Y<sub>2</sub>Hf<sub>2</sub>O<sub>7</sub> (C2/m), (010) facet, film thickness 4.7 Å; DFT-LDA; computed energy band gap: 3.29 eV
SnPbGeSi3N8 (Pm); GLLB-SC; computed energy band gap: 2.30 eV
β-Ge3N4 (P63/m); HSE06@PBE; computed energy band gap: 3.30 eV
InGa2N3 (Cmc21), (100) surface, 14.9 Å film; TPSS; computed energy band gap: 1.19 eV
Bi3SbTe6 (Pm), sheet, 2 layers; PBE+D3(BJ); computed energy band gap: 0.52 eV
zinc-blende HgSe, (110) facet, film thickness 11.1 Å; HSE; computed energy band gap: 0.94 eV; vs experimental value: bulk HgSe (F-43m): band gap = 0.0 eV (zero-gap material)
TaNO (C2/m), (100) facet, film thickness 18.6 Å; MS2; computed energy band gap: 2.33 eV; vs experimental value: bulk TaNO (C2/m): optical gap = 2.15 eV (roughly, at an unstated temperature)
ordered Cs<sub>0.5</sub>Rb<sub>0.5</sub>CdBr<sub>3</sub> (Fm-3m); GGA-PBE; computed energy band gap: 0.83 eV
ZnSnS<sub>2</sub> (R3m), free-standing 2D crystal, 1L nanosheet; PBE0@PBE; computed energy band gap: 3.10 eV
InGaAlN<sub>3</sub> (P2<sub>1</sub>); PBE0@PBE; computed energy band gap: 3.52 eV
Sr<sub>2</sub>VO<sub>4</sub>, (001)-oriented film, ~13 Å thick, outermost Sr replaced by Ca; GGA-PBEsol; computed energy band gap: 0.00 eV
ferroelectric NaNO<sub>2</sub>, (110) facet, film thickness 15.2 Å; r²SCAN; computed energy band gap: 2.76 eV; vs experimental value: bulk NaNO2 (Imm2): optical gap = 3.14 eV (293.15 K, optical absorption edge)
SnSSe (P1); PBE0@PBE; computed energy band gap: 2.96 eV; vs experimental value: SnSSe (alloy, P-3m1): band gap = 1.59 eV (nanostructure, diffuse reflectance)
ordered In<sub>1.5</sub>Ga<sub>0.5</sub>O<sub>3</sub> (R3); HSE06@PBE; computed energy band gap: 2.92 eV
diamond-cubic Ge (Fd-3m), (001) facet, 5.7 Å film with H-terminated surfaces; r2SCAN+rVV10; computed energy band gap: 2.23 eV
NaSi<sub>2</sub> (P4<sub>1</sub>32), (001) facet, film thickness 6.4 Å; HSE; computed energy band gap: 0.59 eV